Simulation summary

cubic perovskite CsHgF$_{3}$ (Pm$\bar{3}$m, no. 221) (biaxial ε$_{∥}$ = +1.2%, (001) plane) was studied in GGA-PBE, where its volume per atom equals 20.9 A^3/atom. Experimentally, unstrained CsHgF3 (Pm-3m) has a volume of 19.09 Å³/atom (diffraction).
Within WC, PbTiO3 (P4mm) is found to have a volume per atom of 12.3 A^3/atom. Experimentally, it has a volume of 12.62 Å³/atom (298 K, diffraction).
the magnesium cadmium zinc oxide MgCdZn$_{2}$O$_{4}$ (Amm2, no. 38) (+1% axial strain in the [100] direction) was studied in GGA-PBEsol, where its volume per atom equals 13.5 A^3/atom.
Ti3NbCo12 (Cmmm) (-1.5% biaxial strain in the (010) plane) was studied in PET-OMat-S (machine-learned potential), where its volume per atom equals 11.4 A^3/atom.
La3Co4Pt2Ge6 (P4mm) was studied in GGA-PBE, where its volume per atom equals 18.1 A^3/atom.
Within GFN1-xTB (tight binding), SnSi$_{4}$Ge$_{5}$ (I$\bar{4}$, no. 82) is found to have a volume per atom of 23.8 A^3/atom.
Within r2SCAN+rVV10, the chromium rhenium oxide CrReO$_{6}$ (P4mm, no. 99) is found to have a volume per atom of 13.0 A^3/atom.
Ruddlesden–Popper Ba$_{3}$Sn$_{2}$O$_{7}$ was studied in rigid-ion Morse (force field), where its volume per atom equals 15.4 A^3/atom.
Within GGA-PBEsol, A15 Nb$_{3}$Ga is found to have a volume per atom of 16.8 A^3/atom. As measured, it has a volume of 17.21 Å³/atom (diffraction).
the strontium tin sulfide Sr$_{2}$SnS$_{4}$ (Ama2, no. 40) was studied in PET-OMAD-S (machine-learned potential), where its volume per atom equals 26.2 A^3/atom. Experiment gives it a volume of 26.61 Å³/atom (diffraction).
Within PET-OMAD-S (machine-learned potential), defect chalcopyrite zinc gallium selenide is found to have a volume per atom of 23.5 A^3/atom.
Within GGA-PBE, CrTaN2 (P4/mmm) (spins alternating (001) planes) is found to have a volume per atom of 10.0 A^3/atom.
the Ti-Ru-Al compound Ti$_{7}$Ru$_{3}$Al$_{4}$ (P4mm, no. 99) was studied in GGA-PBE, where its volume per atom equals 15.7 A^3/atom.
the Co-Ag-Cu compound Co$_{2}$AgCu (R3m, no. 160) was studied in SevenNet-0 (machine-learned potential), where its volume per atom equals 13.0 A^3/atom.
Within GGA-PBE, PbZrO$_{3}$ (lead zirconate) (Amm2, no. 38) (+2% axial strain in the [010] direction) is found to have a volume per atom of 15.1 A^3/atom. When unstrained PbZrO3 (Amm2) is measured, the volume is 14.36 Å³/atom (diffraction).
Within PET-OMat-S (machine-learned potential), HfMoO5 (I4mm) (at 2.5 GPa) is found to have a volume per atom of 19.0 A^3/atom.
Pb$_{2}$Si$_{4}$CGe$_{5}$ (P3m1, no. 156) (under 4.5 GPa) was studied in rVV10, where its volume per atom equals 21.0 A^3/atom.
Within PET-OMAD-S (machine-learned potential), the tin silicide SnSi$_{11}$ (Cm, no. 8) (-2.25% axial strain in the [001] direction) is found to have a volume per atom of 20.8 A^3/atom.
Within GGA-PBE, the lanthanum yttrium manganese silicide LaY$_{3}$Mn$_{4}$Si$_{4}$ (P4mm, no. 99) is found to have a volume per atom of 19.1 A^3/atom.
Within GGA-PBEsol, La3YO6 (Pm) is found to have a volume per atom of 15.3 A^3/atom.
L11 CoPt (R-3m) (-4.5% uniaxial strain along [0001]) was studied in SevenNet-0 (machine-learned potential), where its volume per atom equals 13.5 A^3/atom. When unstrained CoPt (P4/mmm) is measured, the volume is 13.34 Å³/atom (diffraction).
Within GGA-PBE, MgZnSe2 (P3m1) (-1.6% biaxial strain in the (0001) plane) is found to have a volume per atom of 24.7 A^3/atom.
Within GGA-PBEsol, Ti$_{6}$AlSiC$_{4}$ (P$\bar{6}$m2, no. 187) (biaxial ε$_{∥}$ = +1%, (0001) plane) is found to have a volume per atom of 12.3 A^3/atom.
HfSiO4 (P-421m) (at 5 GPa) was studied in GGA-PBEsol, where its volume per atom equals 9.9 A^3/atom. As measured, HfSiO4 (I41/amd) at ambient pressure has a volume of 10.73 Å³/atom (diffraction).